DFT results

Formula & Symmetry & Case & Functional & Theoretical direct gap Eg,dir [eV] & measured \\
\hline
trigonal In3P2As (11-20) surface & P3m1, No. 156 & 10.5 Å film & LDA & 0.856 & - \\
tetragonal sodium aluminum silicide NaAlSi (100) surface & P4/nmm, No. 129 & 4.1 Å film & PBE+D3(BJ) & 0.412 & - \\
orthorhombic Ge2SSe & Pmc2_1, No. 26 & 2D slab, 1 layer & HSE06@PBE & 1.879 & bulk Ge2SSe (alloy, Pnma): smallest direct gap = 1.38 eV (polarised absorption and photoreflectance) \\
Cd2ZnS2Se & P3m1 & (11-20) surface, 6.2 Å film & LDA & 1.663 & - \\
monoclinic Bi3SbTe6 & Cm, No. 8 & - & PBE+D4 & 0.153 & - \\
wurtzite AlN (10-10) surface & P6_3mc, No. 186 & 5.4 Å film & LDA & 2.673 & bulk AlN (P63mc): band gap = 6.1 eV \\
r-BN & R3m, No. 160 & 2D slab, 3 layers & r2SCAN & 5.090 & BN (hexagonal (layered), P63/mmc): smallest direct gap = 6.42 eV (film, 300 K, photocurrent excitation spectroscopy) \\
trigonal gallium indium antimonide GaInSb2 (11-20) surface & P3m1, No. 156 & 4.5 Å film & PBE & 1.337 & bulk Ga0.5In0.5Sb (alloy, F-43m): band gap = 0.34 eV \\
Ga2TeSe & P63mc & sheet, 3 layers & HSE06@PBE & 1.272 & GaTe0.5Se0.5 (alloy, monoclinic, C2/m): band gap = 1.8 eV (nanostructure, photoluminescence) \\
lanthanum yttrium oxide LaYO3 & - & film with its surfaces parallel to the (010) planes, about 8 Å thick (on the ordered crystal's own axes), with Sc for the outermost La & r2SCAN & 3.473 & - \\
Be3ZnO4 & Amm2 & - & PBE0@PBE & 6.229 & - \\
orthorhombic tantalum oxide Ta2O5 (010) surface & Cmmm, No. 65 & 6.6 Å film & r2SCAN & 3.356 & bulk Ta2O5 (Amm2): band gap = 4.0 eV (powder, diffuse reflectance) \\
tetragonal lithium barium phosphide Li4BaP2 (110) surface & I4_1/amd, No. 141 & 6.6 Å film & PBEsol & 1.078 & - \\
Ga2AlSb3 & Imm2 & (100) surface, 8.7 Å film & HSE06@PBE & 1.343 & - \\
orthorhombic Si2N2O (010) surface & Cmc2_1, No. 36 & 11.1 Å film & PBEsol & 3.153 & - \\
monoclinic InSb3Se2Te4 & Cm, No. 8 & - & HSE06@PBE & 0.902 & - \\
hexagonal In2SeS & P6_3mc, No. 186 & - & LDA (VWN) & 0.359 & - \\
stishovite (SiO2) & P4_2/mnm, No. 136 & (110) surface plane, 9.0 Å film & r2SCAN & 4.450 & bulk SiO2 (P42/mnm): optical gap = 8.75 eV (single crystal, 290 K, optical absorption threshold) \\
monoclinic cobalt iridium chloride CoIrCl6 & C2, No. 5 & 2D slab, 2 layers & HSE06 & 2.439 & - \\
trigonal magnesium cadmium zinc sulfide MgCd2ZnS4 (11-20) surface & P3m1, No. 156 & 4.0 Å film & HSE06@PBE & 3.822 & - \\
cubic tin sulfide SnS2 & Fd-3m, No. 227 & - & LAK & 1.842 & SnS2 (CdI2 type (C6), P-3m1): smallest direct gap = 2.88 eV (direct transition, optical absorption) \\
tetragonal PbZrS2F2 & P4mm, No. 99 & - & RPBE & 1.843 & - \\
cubic strontium calcium osmium hydride SrCaOsH6 (110) surface & F-43m, No. 216 & 7.8 Å film & HSE06@PBE & 2.861 & - \\
hexagonal MoSeTe & P6_3mc, No. 186 & - & PBEsol & 1.300 & - \\